First-principles data

chalcopyrite copper aluminum sulfide | HSE06 | computed band gap 3.0 eV [observed: band gap 3.45 eV]
ZrV₂CN₂ (11-20) surface (P3m1, trigonal), film 7.6 angstroms in thickness | PW91 | computed band gap 0.0 eV
gamma-lithium metaaluminate (001) surface, film 6.3 angstroms in thickness | HSE06@PBE | computed band gap 5.5 eV
Sc₅InN₆ (100) surface (C2/m, monoclinic), film 9.6 angstroms in thickness | PBEsol | computed band gap 0.6 eV
ordered PbS₀.₂₅Se₀.₇₅ (P4/mmm, tetragonal) | PBEsol (remark: doubtful: the gap is so narrow that the bands may be crossed or inverted) | computed band gap 0.1 eV
Ag (Fm-3m), (111) surface, 16.8 Å film | SCC-DFTB (tight binding) | computed band gap 0.0 eV [observed: bulk Ag (Fm-3m): band gap 0 eV (a metal, no gap)]
α-calcium difluoride (111) surface, film 9.4 angstroms in thickness | PBE | computed band gap 6.7 eV [observed: bulk CaF2 (Fm-3m): band gap 11.8 eV]
ScInSe₃ (P3m1, trigonal), two-dimensional (2D) nanosheet, 1 layer thick | HSE06 | computed band gap 1.6 eV
cubic perovskite KZnF3 (Pm-3m) | PBE0@PBE | computed band gap 7.0 eV
ZnGeN₂ (zinc germanium dinitride) (P2₁/c, monoclinic) | HSE06@PBE | computed band gap 2.8 eV [observed: ZnGeN2 (beta-NaFeO2-type orthorhombic, Pna21): band gap 3.4 eV (powder, UV-vis diffuse reflectance)]
Zn₂SO (010) surface (Cm, monoclinic), film 15.6 angstroms in thickness | PBEsol | computed band gap 1.7 eV [observed: ZnO0.5S0.5 (alloy): band gap 2.6 eV (film)]
Pb3S2Se (P-3m1), (11-20) surface, 8.4 Å film | PBE | computed band gap 1.2 eV
ZrCuSi₂ (100) surface (P4/nmm, tetragonal), film 7.3 angstroms in thickness | AM05 | computed band gap 0.0 eV
Al₂InGa₃As₆ (P31m, trigonal) | HSE06@PBE | computed band gap 1.2 eV
B20 cobalt monogermanide | HSE06 (remark: doubtful: the step to a band edge, which was taken from another method's bands, may not hold here) | computed band gap 0.0 eV [observed: band gap 0 eV (metallic, no gap)]
Ta3N5 (Cmcm) | HSE06@PBE | computed band gap 2.4 eV